Calculated properties

Q: What does PBEsol give for Al1 Nb1 Ru2 in Fm3̄m?
A: The a-axis length is 6.123 angstrom, the crystal density is 9.316 g cm⁻³ and the avg. NN distance r_NN is 2.651 angstrom.
As measured, Al1 Nb1 Ru2 (Fm-3m) has a = 6.15 Å (295 K, powder X-ray diffraction).

Task: estimate the LDA result for rutile-type silicon dioxide (at 8 GPa).
Answer: volume per atom 7.5 A^3/atom
In the lab, SiO2 (P42/mnm) at ambient pressure shows a volume of 7.77 Å³/atom (diffraction).

Q: What does rSCAN give for Be1 Pd2 in I4/mmm (remark: doubtful: it includes the strain energy of another functional's geometry)?
A: The heat of formation is -0.50 eV per atom.

Q: What does rSCAN give for zinc-blende BeSe in F-43m (-1.5% biaxial strain in the (001) plane)?
A: The calculated direct band gap is 5.107 eV.
When unstrained BeSe (zincblende, F-43m) is measured, the smallest direct gap is 5.5 eV (direct gap at zone centre).

Task: estimate the PBE result for Cs4IBr3 in Im-3m.
Answer: B_0 17 GPa

Q: What does r²SCAN give for Mo2 Ta1 W1 in Fm3̄m?
A: The electron-phonon resistivity at 300 K is 4.6 uOhm cm.

Task: estimate the PBE+D3 result for cadmium telluride (at 2 GPa).
Answer: hole effective mass (harmonic mean over directions) 0.167 m_0
Experiment gives CdTe (zincblende, F-43m) at ambient pressure a hole mass of 0.66 m_e (77 K).

Task: estimate the PET-OMAD-S (machine-learned potential) result for Li5 Na1 Sb2 in P3m1.
Answer: Hill-averaged shear modulus G_H 19.59 GPa, aggregate Young's modulus Y (VRH) 46.94 GPa, maximum phonon frequency at Γ (simulation cell) 377.8 1/cm, ΔH_mix relative to Na₃Sb (P63/mmc) and Li₃Sb (P63/mmc) 15.94 meV per atom, ν_VRH 0.198 and polycrystalline P-wave velocity 4.164 km/s

Q: What does PBEsol give for YSc2InN4 in Cmmm?
A: The Debye temperature from elastic constants is 643.1 K.

Q: What does PET-OMAD-S (machine-learned potential) give for Mg1 Sn1 Zn1 in F4̄3m?
A: The heat of formation is -0.13 eV per atom.

Task: estimate the PBEsol result for nickeline (NiAs) in P63/mmc (at 2 GPa).
Answer: second-order elastic constant C13 120.6 GPa, second-order elastic constant C33 254.6 GPa, second-order elastic constant C44 69.19 GPa, ν_VRH 0.349, polycrystalline P-wave velocity 5.417 km/s and transverse elastic wave velocity in the polycrystal 2.610 km/s

Q: What does PBE give for TiC2 in P6/mmm (on the lattice of TiB2)?
A: The calculated bandgap energy is 0.00 eV.

Task: estimate the PBEsol result for MgAl2O4 spinel in Fd-3m (-2% uniaxial strain along [001]) (remark: without LO-TO splitting).
Answer: maximum zone-center phonon frequency (no LO-TO splitting) 751 1/cm
In the lab, unstrained MgAl2O4 (cubic spinel, Fd-3m) shows a highest zone-centre phonon of 768 cm⁻¹ (single crystal, confocal Raman).

Q: What does PBE+SOC give for L12 Pt₃Ag in Pm3̄m (remark: doubtful)?
A: The density of states within about 0.2 eV of the Fermi energy is 0.953 states/eV per atom.

Task: estimate the HSE06@PBE result for Al1 In2 P2 Sb1 in I4̄m2.
Answer: calculated bandgap energy 1.08 eV

Q: What does r²SCAN give for Cd1 Na1 Si1 in P4/nmm?
A: The density of states within about 0.2 eV of the Fermi energy is 0.393 states/eV per atom, the isotropically averaged Drude plasma energy is 4.573 eV, the ω_p (basal plane) is 5.318 eV, the c-axis unscreened plasma energy is 2.487 eV, the directionally averaged resistivity–mean free path product is 17.84 10⁻¹⁶ Ω m² and the (ρλ)_ab is 13.62 10⁻¹⁶ Ω m².

Q: What does PBEsol give for B1 Ca1 N1 Ni1 in P4/nmm (keeping the LaNiBN lattice)?
A: The avg. NN distance r_NN is 1.838 angstrom and the mean Ca-site bond distance (CN = 13) is 2.860 angstrom.

Task: estimate the PBEsol result for Fe1 Sb1 V1 in F4̄3m (remark: without LO-TO splitting).
Answer: maximum zone-center phonon frequency (no LO-TO splitting) 283 1/cm

Q: What does PET-OMat-S (machine-learned potential) give for LaAlO3 in P-6m2 (remark: doubtful: the cell is unstable against strain in DFT)?
A: The second-order elastic constant C11 is 178.0 GPa, the second-order elastic constant C12 is 119.3 GPa, the second-order elastic constant C13 is 39.91 GPa, the second-order elastic constant C33 is 333.4 GPa and the second-order elastic constant C44 is -297.3 GPa.

Q: What does PBE give for antiperovskite Ca3PbO in Pm-3m?
A: The heat of formation is -1.55 eV per atom.

Task: estimate the LDA result for Al1 Rh2 Sc1 in P4/mmm.
Answer: volume per atom 14.2 A^3/atom

Q: What does CHGNet 0.3.0 (machine-learned potential) give for AlB2-type scandium diboride (-1.6% biaxial strain parallel to (101̄0))?
A: The E_strain is 3.906 meV per atom and the ⟨σ_∥⟩ (tension positive) is -4.072 GPa.

Task: estimate the PBEsol result for antifluorite potassium telluride (ε_[001] = +2%, uniaxial).
Answer: electron effective mass 0.29 m_0

Task: estimate the PBEsol result for LaAuGe in P63mc (+1.6% uniaxial strain along [0001]) (remark: doubtful).
Answer: density of states within about 0.2 eV of the Fermi energy 0.227 states/eV per atom